DFT results

crystal	space group	system	functional	mean atomic volume [A^3/atom]	measured
hafnon (HfSiO4)	-	+0.5% biaxial strain in the (001) plane	HSE06	10.7	unstrained HfSiO4 (I41/amd): volume = 10.73 Å³/atom (diffraction)
monoclinic C12H8AgN5O3	C2, monoclinic	-	r²SCAN+D3(BJ)	10.7	volume = 11.46 Å³/atom (293 K, diffraction)
Al	-	-	PBEsol	16.1	volume = 16.41 Å³/atom (diffraction)
tetragonal Cd4SnSe5	I4/mmm, tetragonal	-	BEEF-vdW	25.2	-
rhombohedral ordered Cd0.4Hg0.6Te	R3m, rhombohedral	-	Stillinger-Weber (force field)	33.8	-
trigonal TiCuAgF8	P3m1, trigonal	at 12 GPa	r2SCAN	11.6	-
tetragonal AuBi	I4/m, tetragonal	-	PBEsol	26.2	-
cubic K2TaAlO6	Fm-3m, cubic	-3% uniaxial strain along [001]	r²SCAN+SOC	11.7	-
orthorhombic ZrTaSiGe	Pmmm, orthorhombic	-	PBEsol	17.0	-
Ag3NO3Se	R3c	-	r2SCAN	14.9	-
trigonal Mg3HfRh8	P3m1, trigonal	-	r2SCAN	15.8	-
tetragonal Pb2HFBr2	P-4m2, tetragonal	-	r2SCAN	22.2	-
orthorhombic Hf2TiCrN4	Pmm2, orthorhombic	+1.6% biaxial strain in the (100) plane	SevenNet-l3i5 (machine-learned potential)	10.8	-
RbNa2Bi	Cmcm	-	PBEsol	40.1	-
RhCo3Ni2Pt6	I4/mmm	-	PBEsol	13.1	-
monoclinic PbBiTe3	P2_1/m, monoclinic	-	rev-vdW-DF2	34.5	-
In4Ga2N3As3	P3m1	-	r2SCAN	19.9	-
trigonal ordered Hf0.2Ti0.8Se2	P-3m1, trigonal	-	r²SCAN+D3(BJ)	22.5	-
SbTeSe4	C2/m	R-3m order	rev-vdW-DF2	27.0	-
tetragonal PdNi2In	P4/mmm, tetragonal	-	r2SCAN	13.9	-
monoclinic CrTe3	P2_1/m, monoclinic	-	rev-vdW-DF2	26.3	-
trigonal TiWAl10	P312, trigonal	+0.5% biaxial strain in the (0001) plane	MACE-MPA-0 (machine-learned potential)	15.5	-
orthorhombic MgLaPtIn3	Pmma, orthorhombic	-1.5% biaxial strain in the (001) plane	PBEsol	22.2	-
tetragonal ordered InAs0.875Sb0.125	P-4m2, tetragonal	-	HISS+SOC	28.6	-